Simulation summary

Task: estimate the PW91 result for Cd4SSeTe2 (space group Pm) (at 1 GPa).
Answer: calculated Eg (direct) 0.334 eV

Q: What does DFT (PBEsol) give for cubic Cs3AlF6 (space group Fm-3m)?
A: The low-frequency dielectric constant is 12.2.

Task: estimate the DFT (PBEsol) result for LuYOsCu (space group F-43m) (remark: doubtful).
Answer: formation energy per atom -0.28 eV atom⁻¹

Task: estimate the r2SCAN meta-GGA result for PtPdGeSi (space group Pm).
Answer: cell volume per atom 15.6 Å³/atom

Q: What does DFT (PBE) give for Ge4Si3 (space group R3m)?
A: The cell volume per atom is 22.4 Å³/atom.

Q: What does DFT (PBEsol) give for TiGeSi (space group C2/c) ((001) in-plane biaxial strain of -0.8%)?
A: The calculated energy band gap is 0.00 eV.

Q: What does LAK give for Ni3In2Sb2 (space group C2/m) ((001) in-plane biaxial strain of +3%)?
A: The density of states within about 0.2 eV of the Fermi energy is 0.330 states/eV per atom.

Task: estimate the r2SCAN meta-GGA result for W3Mo2 (space group C2/m).
Answer: calculated energy band gap 0.00 eV

Q: What does DFT (PBE) give for Si3GeP4SeO (space group P1) (remark: doubtful)?
A: The mh* (harmonic average over directions) is 0.296 m_0.

Task: estimate the revPBE result for VCo2NiSi2 (space group Pmc2_1).
Answer: net magnetic moment μ 0.32 μB/atom

Task: estimate the PBE+D3 result for CaAg (space group Cmcm) ((001) in-plane biaxial strain of +0.5%).
Answer: density of states within about 0.2 eV of the Fermi energy 0.587 states/eV per atom and mean Fermi velocity ⟨vF⟩ 5.559 10⁵ m/s

Task: estimate the DFT (PBE) result for ordered Ta0.5Nb0.5Sb (space group Imm2).
Answer: wavenumber of the lowest-lying optical phonon at the Brillouin zone centre (negative if imaginary) 100.2 1/cm

Q: What does DFT (PBE) give for HfNi3B4 (space group P6_3/m)?
A: The lattice constant a is 7.377 Å and the c lattice constant is 3.185 Å.

Task: estimate the DFT-LDA result for IrSi (space group Pm-3m).
Answer: cell volume per atom 13.1 Å³/atom
Experiment gives IrSi (Pnma) a volume of 13.99 Å³/atom (diffraction).

Q: What does DFT (PBEsol) give for IrPdNi2Si2Ge2 (space group Pm) ((001) in-plane biaxial strain of +1.5%)?
A: The lattice constant a is 5.407 Å, the cell length b is 3.509 Å, the c lattice constant is 5.897 Å, the ρ is 9.163 g cm⁻³, the average nearest-neighbor distance is 2.357 Å and the min. Si–1NN distance is 2.297 Å.

Q: What does Stillinger-Weber (force field) give for ordered HgS0.2Se0.4Te0.4 (space group Imm2)?
A: The arithmetic mean of the Voigt and Reuss shear moduli is 16.68 GPa, the E_Hill is 44.95 GPa, the Poisson's ratio (Voigt–Reuss–Hill average) is 0.348, the longitudinal wave velocity of the polycrystalline aggregate is 2.964 km s⁻¹, the speed of sound (shear waves, polycrystal) is 1.433 km s⁻¹ and the ΘD (elastic) is 155.0 K.